Computed values

Sn4Se3S [R-3m, #166] was studied in r2SCAN+rVV10, where its bulk modulus B equals 28 GPa.

CsHf8Cu4Si8P4Se4Br [Cmmm, #65] was studied in r2SCAN+rVV10, where its mass per unit volume equals 7.71 g/cm^3, its energy above the lowest-energy combination of other phases equals 30 meV atom⁻¹, its cohesive energy per atom equals 5.50 eV/atom and its density of states at the Fermi level equals 0.15 per eV per atom.

SbAs3O6 [P212121] was studied in r2SCAN+rVV10, where its magnetization M equals 0.00 Bohr magnetons per atom.

Within r2SCAN, LiSrSb [P63/mmc, #194] is found to have a magnetization M of 0.00 Bohr magnetons per atom.

Within r2SCAN+rVV10, niobium tetratelluride (NbTe4) [P4/ncc, #130] is found to have a heat of formation of -0.39 eV/atom.

Experiment gives SnO2 (P42/mnm) a volume of 11.91 Å³/atom (diffraction). α-PbO2-type SnO2 [Pbcn] was studied in r2SCAN+rVV10, where its mean atomic volume equals 11.8 Å³ per atom.

BiCu23GaAs7S32 [Cm, #8] was studied in r2SCANh, where its magnetization M equals 0.00 Bohr magnetons per atom.

Zr2ON2 [Pnma, #62] was studied in PBEsol, where its shear modulus equals 119 GPa and its Young's modulus equals 306 GPa.

The (103) face of ThRh2Ge2 [I4/mmm, #139] was studied in r2SCAN, where its r²SCAN adsorption energy E_ads of molecularly adsorbed CH4 equals -0.19 eV.

CsCu6O8 [Pmmm, #47] was studied in r2SCAN, where its mean atomic volume equals 14.7 Å³ per atom.

Within RPBE, the (114) face of LaPd6Sn [P4/mmm, #123] (remark: on (114), nearest to Pd) is found to have a dissociation barrier of adsorbed CO2 (RPBE) of 1.19 eV, a RPBE energy barrier for dissociative chemisorption of CO2(g) of 0.49 eV and a DFT-RPBE transition state energy for dissociative chemisorption of CO2 of 0.49 eV.

Within r2SCAN, Al3BC [Ibca] is found to have a magnetization M of 0.00 Bohr magnetons per atom.

Within r2SCAN+rVV10, diindium triselenide (In2Se3) [I41/amd, #141] is found to have a shear modulus of 16 GPa and a Young's modulus of 44 GPa.

NdCoSi [P4/nmm, #129] was studied in PBEsol, where its mean atomic volume equals 18.3 Å³ per atom.

The (20-21) face of tantalum monophosphide (TaP) [P63/mmc, #194] was studied in r2SCAN, where its γ_surf equals 2.08 J/m².

Within r2SCAN, AgTiTe2 [P-3m1, #164] is found to have a heat of formation of -0.51 eV/atom.

CaLaLuO4 [Pnma, #62] was studied in PBE0, where its heat of formation equals -3.38 eV/atom.

The (0001) face of LuZn3As3 [P-3m1, #164] was studied in r2SCAN, where its work function φ equals 4.68 eV.

MoCd7As16 [I222, #23] was studied in r2SCAN+rVV10, where its magnetization M equals 0.00 Bohr magnetons per atom.

NbMo6S8 [P1] was studied in r2SCAN, where its mass per unit volume equals 5.47 g/cm^3, its energy above the lowest-energy combination of other phases equals 35 meV atom⁻¹, its cohesive energy per atom equals 5.08 eV/atom and its density of states at the Fermi level equals 0.17 per eV per atom.

Within r2SCAN, the (10-10) face of calcium monoselenide (CaSe) [P63/mmc, #194] is found to have a valence band maximum below the vacuum level of 5.30 eV.

The (111) face of LiThCu4 [F-43m, #216] was studied in r2SCAN (remark: on the Cu side of (111), C next to Th, H to Cu), where its CH4 dissociated-state energy with the fragments next to each other (r2SCAN meta-GGA) equals -0.07 eV.

GdHf3Ti7PO24 [P1, #1] was studied in r2SCAN, where its heat of formation equals -3.36 eV/atom.

Measurements on Ca2GeO4 (Pnma) find a density of 3.53 g/cm³ (γ, olivine type). Within r2SCAN, Ca2GeO4 [Pnma] is found to have a mass per unit volume of 3.56 g/cm^3, an energy above the lowest-energy combination of other phases of -34 meV atom⁻¹ and a cohesive energy per atom of 5.58 eV/atom.

A neutral missing La atom (v_La) in Ca3LaH9 [Cm, #8] (La-rich) was studied in r2SCAN, where its ΔEf equals 6.00 eV.

Within r2SCAN, Na2ThOs4Si2P2 [Immm, #71] (remark: with most of the surface rearranged) is found to have a proportion of the equilibrium crystal habit covered by {001} faces of 0.0 %.

Within r2SCAN, the (10-12) face of Zr2PbC MAX phase is found to have a γ_surf of 1.67 J/m².

Within r2SCAN, Y4ZrNi25 [Cmmm, #65] is found to have a charge-current spin polarization Pj (majority spin positive) of 13 %, a smallest principal plasma frequency of 3.04 eV, a largest principal plasma frequency of 4.06 eV, a product of bulk resistivity and electron mean free path of 13.2 10⁻¹⁶ Ω m², a resistivity–mean free path product along the most favorable axis of 10.1 10⁻¹⁶ Ω m² and a resistivity × electron MFP, worst axis of 19.0 10⁻¹⁶ Ω m².

Within r2SCAN, Re3TcC2 [P63/mmc] is found to have a heat of formation of -0.09 eV/atom.

Within r2SCAN, against HSE06's band edges, H at an interstitial site (H_i) in kesterite CZSiS [I-4, #82] is found to have a donor level below the CBM of 1.60 eV, a defect acceptor level above the valence band edge of 1.38 eV, a distance of the deepest charge transition level from the closer band edge of 1.38 eV and a defect formation energy of interstitial hydrogen in the +1 charge state for EF at the top of the valence band of 0.79 eV.

Nb3Sb [Pm-3n] was studied in MS2, where its heat of formation equals -0.39 eV/atom.

Within r2SCAN, Nd3Sc2Ga3O12 garnet (remark: 4f moments left out) is found to have a magnetization M of 0.00 Bohr magnetons per atom.